GGA-PBEsol gives zinc telluride (ZnTe) in R3m a lowest optical-branch frequency at the BZ center (negative for an imaginary mode) of 37.38 1/cm.

HISS predicts that MnCo₂Al in Fm3̄m (remark: doubtful) has a lowest optical-branch frequency at the BZ center (negative for an imaginary mode) of 187.3 1/cm.

vdW-DF-C09 predicts that AgInSTe in Cc has a lowest optical-branch frequency at the BZ center (negative for an imaginary mode) of 12.77 1/cm.

DFT-LDA gives t-hafnia a lowest optical-branch frequency at the BZ center (negative for an imaginary mode) of 103.2 1/cm.

r²SCAN gives LaLuV₂O₈ in I4̄m2 (+1% (001) biaxial strain, out-of-plane dimension fixed) a lowest optical-branch frequency at the BZ center (negative for an imaginary mode) of 95.27 1/cm, a ⟨ε_∞⟩ of 3.989, a n_avg (long-wavelength limit, mean over directions) of 1.997 and an optical birefringence (extraordinary minus ordinary) of 0.198.

r²SCAN predicts that CuIn2SbSe2 in I-4m2 (on the lattice of CuIn2AsSe2) has a lowest optical-branch frequency at the BZ center (negative for an imaginary mode) of 23.28 1/cm.

GGA-PBEsol gives Al2SeS in P2/m a lowest optical-branch frequency at the BZ center (negative for an imaginary mode) of 58.38 1/cm, a ⟨ε_∞⟩ of 6.526 and a n_avg (long-wavelength limit, mean over directions) of 2.555.

HSE predicts that Be₂CuAlTe₄ in I4̄2m (P = 4.5 GPa) has a lowest optical-branch frequency at the BZ center (negative for an imaginary mode) of 74.85 1/cm.

r²SCAN gives NbAgRu in P6₃/mmc a lowest optical-branch frequency at the BZ center (negative for an imaginary mode) of -67.44 1/cm.

r²SCAN gives Ti₂AgAl₃ in Cmmm (ε_biax = -0.75% in the (010) plane) a lowest optical-branch frequency at the BZ center (negative for an imaginary mode) of 118.5 1/cm.

r²SCAN gives BaCaAuSb in F4̄3m a lowest optical-branch frequency at the BZ center (negative for an imaginary mode) of 42.88 1/cm.

GGA-PBEsol gives Mg6Se2TeS3 in P1 a lowest optical-branch frequency at the BZ center (negative for an imaginary mode) of 54.78 1/cm, a ⟨ε_∞⟩ of 4.687 and a n_avg (long-wavelength limit, mean over directions) of 2.165.

r²SCAN predicts that CsTiO₆I in P312 (-3% (0001) biaxial strain, out-of-plane dimension fixed) has a lowest optical-branch frequency at the BZ center (negative for an imaginary mode) of 60.25 1/cm, a ⟨ε_∞⟩ of 3.326, a n_avg (long-wavelength limit, mean over directions) of 1.824 and an optical birefringence (extraordinary minus ordinary) of -0.303.

Experiment gives unstrained SiC (6H, P63mc) a refractive index of 2.6 (visible range). Experiment gives unstrained SiC (F-43m) an electronic permittivity of 6.52. Experiment gives unstrained SiC (hexagonal (synthetic moissanite), P63mc) a size of the birefringence of 0.043 (single crystal, at 589 nm). GGA-PBEsol predicts that 10H-silicon carbide in P3m1 (uniaxial [0001] strain of -1%) has a lowest optical-branch frequency at the BZ center (negative for an imaginary mode) of 90.02 1/cm, a ⟨ε_∞⟩ of 7.165, a n_avg (long-wavelength limit, mean over directions) of 2.677 and an optical birefringence (extraordinary minus ordinary) of 0.038.

r²SCAN predicts that Pd4Si3Ge in Pm has a lowest optical-branch frequency at the BZ center (negative for an imaginary mode) of 87.75 1/cm.

r²SCAN predicts that Cu₂CdSiS₄ in Pc has a lowest optical-branch frequency at the BZ center (negative for an imaginary mode) of 55.00 1/cm.

r²SCAN gives Mg₂GeZn₂O₅ in R3m (constrained to the Mg₂CdZn₂O₅ lattice) a lowest optical-branch frequency at the BZ center (negative for an imaginary mode) of -72.89 1/cm.

PET-OMAD-S (machine-learned potential) gives BaSb2O6 in P4/mmm (-1% biaxial strain in the (001) plane) a lowest optical-branch frequency at the BZ center (negative for an imaginary mode) of 101.8 1/cm.

DFT-LDA predicts that niobium monoselenide (NbSe) in P6₃/mmc (constrained to the NbS lattice) has a lowest optical-branch frequency at the BZ center (negative for an imaginary mode) of 191.4 1/cm.

GGA-PBEsol gives Sr₂GeTe₂F₂ in P4̄m2 a lowest optical-branch frequency at the BZ center (negative for an imaginary mode) of 36.50 1/cm, a ⟨ε_∞⟩ of 7.040 and a n_avg (long-wavelength limit, mean over directions) of 2.653.

MACE-MPA-0 (machine-learned potential) predicts that NbMo₄Pt₂Ru in P4̄m2 has a lowest optical-branch frequency at the BZ center (negative for an imaginary mode) of 59.35 1/cm.

SevenNet-l3i5 (machine-learned potential) predicts that LuLaN₂ in R3̄m has a lowest optical-branch frequency at the BZ center (negative for an imaginary mode) of 79.42 1/cm.

PET-MAD-S 1.6 (machine-learned potential) gives ordered Ga₀.₂Al₀.₈P₀.₄As₀.₆ in I4̄m2 a lowest optical-branch frequency at the BZ center (negative for an imaginary mode) of 75.74 1/cm.

MACE-MPA-0 (machine-learned potential) predicts that MnPt₂ in Immm (remark: not the ground state) has a lowest optical-branch frequency at the BZ center (negative for an imaginary mode) of 80.60 1/cm.